Computed values

monoclinic MnSe4TiZr (#8) by r²SCAN -> Mn local moment 4.22 μB, Zr local moment -0.21 μB, Ti local moment -0.96 μB
Ba3PuTe4 (Cmmm) by r2SCAN+rVV10 -> Pu local moment 5.46 μB
tetragonal Cs3F7Mn (#127) by r2SCAN+U -> Mn local moment 2.50 μB
tetragonal BaCaMg2Pd (#123) by r²SCAN -> Ba local moment 0.19 μB, Pd local moment 0.07 μB
orthorhombic Fe2NiRh (#65) by r²SCAN -> Fe local moment 3.25 μB, Ni local moment 0.89 μB, Rh local moment 0.83 μB
monoclinic Cl6KMnTi (#15) by r2SCAN+U+rVV10 -> Mn local moment 4.48 μB, Ti local moment 0.85 μB
hexagonal CoS6Ti3 (#182) by r²SCAN -> Co local moment 2.05 μB, S local moment 0.05 μB
trigonal CaF6InV (#149) by r2SCAN+U -> V local moment 1.55 μB
hexagonal Be2Gd2GeSi (#187) by r²SCAN -> Gd local moment 7.22 μB, Ge local moment -0.05 μB, Si local moment -0.06 μB
tetragonal Mn3Rh4Ta (#123) by r²SCAN -> Ta local moment -0.10 μB, Rh local moment 0.58 μB
rhombohedral Al8Eu3Th (#160) by r²SCAN -> Th local moment 0.10 μB
monoclinic Cl6K3V (#14) by r2SCAN+U+rVV10 -> V local moment 1.75 μB
orthorhombic Ag2AlBa6 (#69) by r2SCAN+rVV10 -> Al local moment -0.06 μB
tetragonal Bi2La3Y (#115) by r2SCAN+rVV10 -> Y local moment -0.21 μB
VNi5 (C2/m) by r²SCAN -> V local moment -0.11 μB
YAgUS4 (Imma) by r2SCAN+rVV10 -> U local moment 1.90 μB
monoclinic Cl7Li3Pu (#8) by r2SCAN+rVV10 -> Pu local moment 3.87 μB
cubic AlFeMnTi (#216) by r²SCAN -> Ti local moment -1.00 μB, Mn local moment 3.27 μB, Fe local moment 2.33 μB, Al local moment -0.08 μB
cubic NpO8Ra6 (#225) by r²SCAN -> Np local moment 2.06 μB
monoclinic Sr4CmTi5O15 (#12) by r2SCAN+U -> μCm 6.66 μB
rhombohedral Fe8Sc3Ti (#160) by r²SCAN -> Ti local moment -1.48 μB
hexagonal Co3Mn (#187) by r²SCAN -> Mn local moment 3.44 μB; vs experiment: Co0.75Mn0.25 (alloy, Fm-3m): ordered moment 0.21 μB (for Mn, average moment)
rhombohedral Fe15La2Mn2 (#166) by r²SCAN -> La local moment -0.33 μB, Mn local moment 3.43 μB
cubic CrGeMnRu (#216) by r²SCAN -> Cr local moment -2.73 μB, Mn local moment 3.59 μB, Ru local moment 0.20 μB, Ge local moment 0.07 μB
orthorhombic EuO4PRb (#62) by r²SCAN -> Eu local moment 6.80 μB
Cs2VBr5 (I4mm) by r2SCAN+U+rVV10 -> V local moment 1.77 μB
cementite (CFe3) (#62) by r²SCAN -> C local moment -0.17 μB
RbIn2UBr6 (R3) by r2SCAN+U -> U local moment 2.78 μB
orthorhombic CrNi5Pt6 (#71) by r²SCAN -> Cr local moment -2.94 μB
orthorhombic GaMnSe5Sr2 (#36) by r2SCAN+rVV10 -> Mn local moment 3.97 μB
cubic Ba2EuO6Re (#225) by r²SCAN -> Eu local moment 6.29 μB, Re local moment 0.68 μB
rhombohedral Li4MnPu3Se8 (#166) by r²SCAN -> Mn local moment 4.46 μB, Pu local moment 4.63 μB